Calculated properties

[PBEsol] Ni7PtSn8 (P-3m1), -2.25% uniaxial strain along [1-100]: cell volume per atom = 17.1 Å³ per atom
[HSE06] ordered CdS0.8Te0.2 (I-4): cell volume per atom = 27.3 Å³ per atom
[PBEsol] Zr8Ni (I4/mmm): cell volume per atom = 20.5 Å³ per atom
[HSE06] Ta5CN4 (R-3m), at 6 GPa: cell volume per atom = 10.5 Å³ per atom
[PBEsol] Mn3PdNi4 (Pmm2) (remark: not the ground state; doubtful): cell volume per atom = 11.4 Å³ per atom
[PET-OMat-S (machine-learned potential)] Cu2ZnTiS2Se2 (P1): cell volume per atom = 20.8 Å³ per atom
[r2SCAN] YHf3N4 (P6_3/mmc): cell volume per atom = 12.2 Å³ per atom
[PBEsol] Ti2Ni4SnGa (P4/mmm): cell volume per atom = 13.3 Å³ per atom
[PBEsol] CsTcF6 (R-3m): cell volume per atom = 18.4 Å³ per atom
[SevenNet-l3i5+D3(BJ) (machine-learned potential)] C22H24S4 (P-1): cell volume per atom = 9.7 Å³ per atom [expt.: volume = 10.50 Å³/atom (293 K, diffraction)]
[r2SCAN] Ca3FeNb2O9 (P-3m1): cell volume per atom = 12.4 Å³ per atom
[HSE06+D3] C8H8O2Te2 (P-1): cell volume per atom = 12.4 Å³ per atom
[PBEsol] Fe3CoPt4 (P4/mmm): cell volume per atom = 13.3 Å³ per atom
[LDA] NaVN2 (Fd-3m): cell volume per atom = 16.4 Å³ per atom
[r2SCAN] Cu2HgSnS4 (C2): cell volume per atom = 21.3 Å³ per atom
[PBEsol] BaCaAg2As2 (P-3m1): cell volume per atom = 24.1 Å³ per atom
[PBEsol] VHg (P2_1/m): cell volume per atom = 17.2 Å³ per atom
[PET-OMat-S (machine-learned potential)] TaRuCo2 (I4/mmm), -0.8% biaxial strain in the (001) plane: cell volume per atom = 12.9 Å³ per atom
[MS-B86bl] TiC (P63/mmc): cell volume per atom = 10.8 Å³ per atom [expt.: TiC (Fm-3m): volume = 10.13 Å³/atom (diffraction)]
[PET-OMat-S (machine-learned potential)] MgNi2Te3 (P6_322), +1.6% biaxial strain in the (0001) plane: cell volume per atom = 21.4 Å³ per atom
[mBEEF] CaH2 (calcium hydride) (Fm-3m): cell volume per atom = 14.1 Å³ per atom [expt.: CaH2 (Pnma): volume = 12.25 Å³/atom (150 K, diffraction)]
[r2SCAN] C7Si (P-4m2): cell volume per atom = 6.7 Å³ per atom
[PBEsol] RuB (ruthenium monoboride) (P-6m2), -0.8% uniaxial strain along [11-20]: cell volume per atom = 9.9 Å³ per atom
[LDA] Ir8Ni (I4/mmm): cell volume per atom = 13.4 Å³ per atom